At the HSE06+BSE level, MgZn3O4 [P-43m] (at 8 GPa) shows a BSE refractive index at 589 nm of 2.079. According to r²SCAN, KRbLaYS4 [P2/m] has a crystallographic density D_x of 3.498 g/cm^3, an average nearest-neighbor distance of 2.932 Å, a cell length a of 7.249 Å, a b lattice parameter of 4.185 Å, a cell length c of 7.901 Å and a ∠(a, c) of the conventional cell of 107.9 deg. According to PET-OMat-S (machine-learned potential), HfWSi [Ima2] has a bulk modulus K of 188 GPa. At the PBEsol level, Pb3Zn2S3Te2 [R3m] shows an average volume per atom of 24.2 Å^3/atom. At the BLYP level, KTl2AlF6 [Fm-3m] shows a frequency of the lowest Γ-point optical mode (negative values denote imaginary frequencies) of -48.18 1/cm. According to r²SCAN, TaCoGe [P4/nmm] (under uniaxial strain of +1.5% in the [001] direction) has a cell length a of 3.656 Å, a cell length c of 6.297 Å, a crystallographic density D_x of 12.33 g/cm^3, an average nearest-neighbor distance of 2.467 Å, a minimum distance from Ta to its nearest neighbors of 2.651 Å and a longest Ta bond length in the first coordination shell of 2.785 Å. At the optB88-vdW level, Cu3Au-type VPt3 shows a frequency of the lowest Γ-point optical mode (negative values denote imaginary frequencies) of 104.1 1/cm. According to PBEsol, CsLiCdTeSe [C2221] has a longitudinal wave velocity of the polycrystalline aggregate of 2.678 km s⁻¹, a polycrystalline transverse sound velocity of 1.474 km s⁻¹ and a Debye temperature Θ_D from the average sound velocity of 156.9 K. At the r2SCAN+rVV10+SOC level, K4SnGeSe2Te2 [Pm] shows a m_e* of 0.36 m₀. At the PBEsol level, MnFe2Al3 [P4/mmm] (remark: without LO-TO splitting) shows a highest Γ-point phonon frequency of 354 1/cm. According to r²SCAN, MgLuZn [P-62m] has a density of states within about 0.2 eV of the Fermi energy of 0.594 states/eV per atom. According to r²SCAN, Pb3SnSeTe3 [P4/mmm] has a cell length a of 4.536 Å, a cell length c of 12.80 Å, a crystallographic density D_x of 7.577 g/cm^3 and an average nearest-neighbor distance of 3.154 Å. According to PBEsol, BeInAlSe4 [I-4] has an ε_s of 10.1. At the SevenNet-0 (machine-learned potential) level, ZrRuPdSi2 [I-4m2] shows a heat of formation of -0.81 eV per atom. At the PBEsol level, Mg3HgO4 [Pmmm] shows a heat of formation of -2.06 eV per atom. According to AM05, Ca2HfOS3 [Immm] has an average volume per atom of 20.6 Å^3/atom. According to PBEsol, Y2HfO3 [I4/mmm] has a bulk modulus K of 161 GPa. At the LDA level, hexagonal Ni3Sn (+2.4% strain along the [1-100] axis, no transverse cell relaxation) shows a density of states within about 0.2 eV of the Fermi energy of 0.637 states/eV per atom. At the LDA (VWN) level, PtAg3 [Pm-3m] (+2% biaxial strain in the (111) plane, other dimensions held) shows a density of states within about 0.2 eV of the Fermi energy of 0.327 states/eV per atom and a Fermi-surface average of v_F of 8.646 10⁵ m/s. At the GW (G₀W₀@HSE06) level, Ba3Y4O9 [R-3] shows a calculated direct band gap of 5.224 eV. Measurements on Ba3Y4O9 (R3) find a band gap of 5.59 eV (powder, diffuse reflectance). At the optPBE-vdW level, YInGaAlSb4 [Pm] shows an average volume per atom of 35.0 Å^3/atom. According to vdW-DF2, PbHg2SeTe2 [P3m1] has a density of states within about 0.2 eV of the Fermi energy of 0.487 states/eV per atom. At the HSE06 level, Ta4Mo [R-3m] (remark: without LO-TO splitting) shows a highest Γ-point phonon frequency of 221 1/cm. According to mBEEF, NiRu [Pm-3m] (using the NiMn cell parameters) has a density of states within about 0.2 eV of the Fermi energy of 1.067 states/eV per atom, a Fermi-surface average of v_F of 4.807 10⁵ m/s and a maximum atom-resolved spin moment of 0.000 Bohr magnetons.